Simulation summary

CsYO2 (cesium yttrium oxide) (P63/mmc) (pressure: 1.5 GPa) was studied in SevenNet-l3i5 (machine-learned potential), where its mean atomic volume equals 19 Å^3/atom.
Within PBE, Al3NP2 (I-4m2) is found to have a C33 of 130.9 GPa, a C44 of 69.28 GPa, a Poisson's ratio (Voigt–Reuss–Hill average) of 0.270, a theoretical Vickers hardness (Hv, empirical model) of 8.507 GPa, a longitudinal wave velocity of the polycrystalline aggregate of 8.315 km/s and a transverse acoustic velocity vT in polycrystalline form of 4.665 km/s.
Within HSE06@PBE, Sr2HfSnO6 (strontium hafnium tin oxide) (P4/mmm) is found to have a theoretical VBM–CBM gap of 4.4 eV.
gray selenium (Se) (under uniaxial strain of -0.75% in the [11-20] direction) was studied in revPBE+D3, where its electron band mass equals 0.12 m₀.
In2AsSb (P3m1) was studied in r2SCAN, where its mean atomic volume equals 32 Å^3/atom.
Mg2Zn3O5 (magnesium zinc oxide) (Imm2) (under uniaxial strain of -1.5% in the [100] direction) was studied in PBE, where its theoretical VBM–CBM gap equals 1.5 eV. In the lab, Zn0.6Mg0.4O (alloy, wurtzite, P63mc) shows an optical gap of 4.35 eV (film, 298 K, approximate, excitonic absorption edge, barrier layers, optical transmittance).
Within PET-OMat-S (machine-learned potential), RePd9 (P-6m2) is found to have an incompressibility of 173 GPa.
Pt2SSe3 (Pm) (Pm order with 42% unlike pairs) was studied in LAK, where its theoretical VBM–CBM gap equals 0.2 eV.
Within LDA, NbMo2VS8 (niobium molybdenum vanadium sulfide) (P-6m2) is found to have a DOS near EF (about ±0.4 eV) of 0.382 states/eV per atom and a largest local spin magnetic moment μ_spin of 0.000 Bohr magnetons.
Within SCAN, MoReTe4 (molybdenum rhenium telluride) (P-6m2) (pressure: 4 GPa) is found to have a theoretical VBM–CBM gap of 0.0 eV.
Within CHGNet 0.3.0 (machine-learned potential), Re3B (rhenium boride) (Cmcm) (-0.75% (001) biaxial strain) is found to have a mean atomic volume of 13 Å^3/atom. In the lab, unstrained Re3B (Cmcm) shows a volume of 12.21 Å³/atom (diffraction).
Within PBE+D3(BJ), NbW3Se8 (niobium tungsten selenide) (Imm2) (+4.5% shear deformation between [001] and [010]) (remark: doubtful) is found to have a DOS near EF (about ±0.4 eV) of 0.265 states/eV per atom.
Within r²SCAN+D3(BJ)-ATM+SOC, TaNbN (tantalum niobium nitride) (P3m1) is found to have a DOS near EF (about ±0.2 eV) of 0.373 states/eV per atom and an average vF of 6.431 10⁵ m/s.
HfZrAlN3 (hafnium zirconium aluminum nitride) (P3m1) was studied in SevenNet-l3i5 (machine-learned potential), where its mean atomic volume equals 11 Å^3/atom.
BaAl2HfO6 (R32) was studied in r2SCAN, where its density equals 7.153 g/cc, its mean distance to the closest neighbouring atom equals 1.993 Å, its lattice parameter a equals 5.339 Å, its c equals 13.14 Å and its mean distance d_avg of the 3 nearest atoms from the Hf site equals 2.053 Å.
Pb2ZrTiO6 (PZT 50/50) (I4/m) (-1.2% (001) biaxial strain) was studied in PBEsol, where its mean atomic volume equals 13 Å^3/atom.
Within PBE, NiAs-type manganese antimonide (alternating spin-up and spin-down (10-10) planes) is found to have a mean atomic volume of 20 Å^3/atom. In the lab, MnSb (P63/mmc) shows a volume of 21.42 Å³/atom (diffraction).
Within PW91, MgSnZn4O6 (P3m1) is found to have a theoretical minimum direct band gap of 0.601 eV.
Sc3In2N5 (C2/m) was studied in PBE, where its formation enthalpy equals -1.0 eV per atom.
Within MACE-MPA-0 (machine-learned potential), V2SeS (P-6m2) (remark: not the ground state; doubtful: it relaxed to a cell whose proportions differ from the given one's by over 8%) is found to have a formation enthalpy of -0.6 eV per atom.
GeSi2N4 (P21/m) (-1.6% biaxial strain in the (001) plane) was studied in PBE, where its mean atomic volume equals 11 Å^3/atom.
Within PBEsol, AlGaAsSb (R3m) is found to have an electron band mass of 0.08 m₀.
V3Pd20B6 (vanadium palladium boride) (Fm-3m) was studied in PBE, where its magnetic moment equals 0.1 μB per atom.
ReAsF (P-6m2) (pressure: 1.5 GPa) was studied in PBE+D3(BJ), where its mean atomic volume equals 14 Å^3/atom.